{"compound": "NH4Br", "space_group": "P-43m", "method": "DFT-HSE06", "calculated least direct gap [eV]": 5.51, "calculated band gap with spin-orbit coupling [eV]": 5.34}
{"compound": "zinc beryllium telluride (Zn3BeTe4)", "space_group": "I-42m", "method": "r2SCAN0", "calculated least direct gap [eV]": 3.72, "calculated band gap with spin-orbit coupling [eV]": 3.36, "density [g/cm³]": 5.54, "energy above competing phases [meV/atom]": 10}
{"compound": "K2Ca2Ge2O7", "space_group": "P-31m", "method": "DFT-HSE06", "calculated least direct gap [eV]": 5.68}
{"compound": "BaZnGeSe4", "space_group": "Ama2", "method": "DFT-HSE06", "calculated least direct gap [eV]": 2.63, "calculated band gap with spin-orbit coupling [eV]": 2.29, "experimental value": "band gap 2.46 eV (powder)"}